| crystal | symmetry | case | experiment | method | result |
|---|---|---|---|---|---|
| ZrIrP | F-43m | - | - | HSE06 | computed energy gap 1.57 eV |
| NaHfOsH6 | F-43m | - | - | HSE06 | computed energy gap 0.00 eV |
| Ta2C | Pnnm | no spin | Ta2C (cph metal sublattice): formation enthalpy -210 kJ/mol (298 K) | PBE | E_f -0.58 eV/atom |
| Tl2SrO4 | Fd-3m | - | Tl2SrO4 (Pnma): volume 14.27 Å³/atom (diffraction) | r2SCAN | average volume per atom 16.6 Å3/atom |
| Sc3Co2Al4 | P-6 | - | - | r2SCAN | E_f -0.49 eV/atom |
| PbCuSeF | P4/nmm | - | - | r2SCAN | net spin moment 0.00 μB/atom |
| sodium yttrium fluoride | P-6 | - | - | r2SCAN | average volume per atom 12.0 Å3/atom |
| Fe3PdB2 | Fmm2 | - | - | r2SCAN | net spin moment 1.25 μB/atom |
| delafossite CuGaO2 | R-3m | - | - | r²SCAN+rVV10 | E_f -1.55 eV/atom |
| magnesium fluorosilicate | I4/m | - | - | r²SCAN0 | net spin moment 0.00 μB/atom |
| scandium oxysulfide | P63/mmc | - | formation enthalpy -1828 kJ/mol (hexagonal, 298 K) | HSE06 | E_f -3.23 eV/atom |
| TaReSb | F-43m | - | - | PBE | average volume per atom 20.7 Å3/atom |
| PtICl | Pc | - | - | r²SCAN+rVV10 | net spin moment 0.00 μB/atom |
| LiCrSiO4 | Cmcm | - | - | r²SCAN+U | mass density 3.79 g/cm^3; formation energy with respect to competing phases 37 meV/atom |
| LaNdFe2O6 | Pmc21 | - | - | r²SCAN+U | modulus of rigidity 85 GPa; Young's modulus (Y) 220 GPa |
| strontium bromide iodide | Pnma | - | - | r²SCAN+rVV10 | average volume per atom 33.0 Å3/atom |
| Mn5FeIr4 | I41md | - | - | r2SCAN | largest atomic magnetic moment 3.57 μB; μ_0M_s 0.00 T; magnitude of the spin polarization at the Fermi level 0.0 %; E(lowest non-FM order) − E(FM) -316 meV per magnetic atom |
| ScFe6Co6 | C2/m | - | - | r2SCAN | computed energy gap 0.00 eV |
| C15 ScFe2 | - | - | - | PBE | E_f -0.28 eV/atom |
| Ba2LaTaO6 | C2/m | - | - | r2SCAN | bulk elastic modulus 131 GPa |
| AgBr2 | P-1 | - | - | DD-r²SCANH with spin-orbit coupling | computed energy gap 2.04 eV |
| MgMn2As2 | P-3m1 | double counting: following, kelvin: 600 | - | PBEsol+DMFT at 600 K, paramagnetic | energy gap from paramagnetic DMFT 1.1 eV; largest long-lived local moment along one axis in paramagnetic DMFT 4.6 μB; highest DMFT-calculated instantaneous local moment along the quantization axis 4.63 μB |
| Sr2ZnP2 | Cmc21 | - | - | PBE | average volume per atom 25.6 Å3/atom |
| Mg2CrI6 | C2/m | - | - | r²SCAN+rVV10 | computed minimum direct energy gap 0.85 eV |